| Formula | Symmetry | System | Functional | Remark | Result | experiment |
|---|---|---|---|---|---|---|
| RuMgSi₄ | Fmmm, #69 | Si_Ru× defect, 24-atom cell | r²SCAN | - | mean outward shift of the defect site's first shell of neighbours 0.044 Å; largest shift of a host atom 0.095 Å | - |
| CrHfSi | Pnma, #62 | Ta_Hf defect, 1 in 8 | MS1 | doubtful: it includes the strain energy of another functional's geometry | substitution energy 0.53 eV | - |
| CaOBr | C2/m | neutral Ca vacancy, 24-atom cell | r2SCAN+D3(BJ) | - | mean outward shift of the defect site's first shell of neighbours 0.305 Å; largest shift of a host atom 0.871 Å | - |
| RuK₂Br₆ | Fm3̄m, #225 | - | SCAN+rVV10 | - | density of states within about 0.4 eV of the Fermi level 0.406 states/eV per atom; spin polarisation near the Fermi level -99.49 %; largest spin moment on one atom 1.418 μB | - |
| PtScMg (101̄0) | P6̄2m, #189 | 18.4 Å film | N12 | doubtful: it includes the strain energy of another functional's geometry | surface energy 1.36 J/m² | - |
| ilmenite-type SnCaO₃ | - | Si_Sn defect, 1 in 8 | PBEsol | - | substitution energy -2.32 eV | - |
| ordered InP₀.₄As₀.₂Sb₀.₄ (100) | Imm2, #44 | 8.7 Å film | HISS | - | ionization energy 5.50 eV | - |
| Cu2CdSiSSe3 | Cm | (010) surface, 4.0 Å film | HSE06 | - | ionization energy 6.14 eV | - |
| NiBi3 | Pnma | (010) surface, 6.1 Å film | HSE06 | - | calculated band gap 0.00 eV | bulk NiBi3 (Pnma): band gap = 0 eV (a metal, no gap) |
| GaB₄P₄Sb | I4̄, #82 | V_P× defect, 30-atom cell | r²SCAN | - | mean outward shift of the defect site's first shell of neighbours 0.206 Å; largest shift of a host atom 0.684 Å | - |
| GaNiTa (101̄0) | P6̄2m, #189 | 21.7 Å film | PBEsol | - | work function 4.33 eV | - |
| BaPt4Si4 | - | (100) film, about 13 Å thick (on the ordered crystal's own axes), with Cu for the outermost Pt | HSE06 | - | work function 4.01 eV | - |
| GaFe₂Mn | Immm, #71 | - | HSE06 | - | density of states within about 0.2 eV of the Fermi level 0.386 states/eV per atom; spin polarisation near the Fermi level -36.45 %; largest spin moment on one atom 3.346 μB | - |
| ordered Cu₂ZnSiTe₀.₅Se₃.₅ | Cc, #9 | middle pair | r²SCAN | - | interaction energy of the pair (negative for attraction) -0.052 eV | - |
| GeSi3C3Sn | P3m1 | neutral Sn vacancy (site 1 of 2), 48-atom cell, from the pure elements | PBEsol | doubtful: the cell isn't fully relaxed | formation energy 3.60 eV | - |
| Ga₅ZnAg₆ (010) | C2/m, #12 | 13.1 Å film | PBEsol | - | density of states within about 0.2 eV of the Fermi level 0.340 states/eV per atom | - |
| Mg₃Se₂Te (010) | Cc, #9 | 13.0 Å film | PBEsol | - | electron affinity 3.64 eV | - |
| Pd₂SbTe₃ | P3̄, #147 | Te_Pd× defect (next to 2 Sb and 4 Te), 36-atom cell | HSE06 | - | density of states within about 0.4 eV of the Fermi level 0.401 states/eV per atom | - |
| A15 Nb3Ge | Pm-3n | Sc substituting for Nb, 16.7% Sc | r²SCAN | - | density of states within about 0.4 eV of the Fermi level 1.043 states/eV per atom | - |
| Sn₂PbMgTe₄ | P2/m, #10 | V_Te× defect (next to 1 Mg, 2 Pb and 3 Sn), 32-atom cell | PBE0 | - | calculated widest gap near the Fermi level 0.600 eV; calculated gap between filled and empty levels 0.600 eV | - |
| Sn₃ZrS₅Se₃ | P3m1, #156 | V_S× defect (site 1 of 5), 36-atom cell | rev-vdW-DF2 | - | calculated widest gap near the Fermi level 0.447 eV; calculated gap between filled and empty levels 0.447 eV | - |
| Al₃Ga₂BAs₆ | Pm, #6 | Pb_Ga defect (site 2 of 2), 1 in 4 | HSE06 | doubtful: it includes the strain energy of another functional's geometry | substitution energy 2.29 eV | - |
| Ni₃CuTi₁₂ | I4/mmm, #139 | - | PBEsol | - | volume 14.8 Å³ per atom | - |
| layered perovskite ZnK₂F₄ (001) | - | 13.0 Å film | r²SCAN | - | electron affinity 0.55 eV | - |
| AlZr₃S | Cmcm, #63 | Sᵢ× defect, 30-atom cell | TASK | - | density of states within about 0.4 eV of the Fermi level 0.465 states/eV per atom | - |
| Sc₂Se₂Te | Immm, #71 | Bi_Te defect, 1 in 9 | PBEsol | doubtful | calculated widest gap near the Fermi level 0.220 eV | - |
| FeSb₄ | C2, #5 | Co_Fe defect, 1 in 6 | MACE-MPA-0+D3(BJ) (machine-learned potential) | - | substitution energy -0.35 eV | - |
| Pd₂BaPSb | I4/mmm, #139 | - | r²SCAN | - | density of states within about 0.4 eV of the Fermi level 0.402 states/eV per atom | - |
| AlZnBa₂ (112̄0) | R3m, #160 | 4.5 Å film | r2SCAN+SOC | doubtful | density of states within about 0.2 eV of the Fermi level 1.102 states/eV per atom | - |
| RhKCs₂F₆ | Fm3̄m, #225 | - | HSE06 | - | volume 19.1 Å³ per atom | - |
| GaAu₂Sb (110) | I4̄2d, #122 | 11.2 Å film | PBEsol | doubtful: the cells may differ in a second way, such as a distortion that only some of them made, so their differences needn't come from the stated change | surface energy 0.49 J/m² | - |
| FeLaCa₂O₆ | R3̄, #148 | V_Ca× defect, 40-atom cell | r²SCAN | not the ground state | mean outward shift of the defect site's first shell of neighbours 0.226 Å; largest shift of a host atom 0.746 Å | - |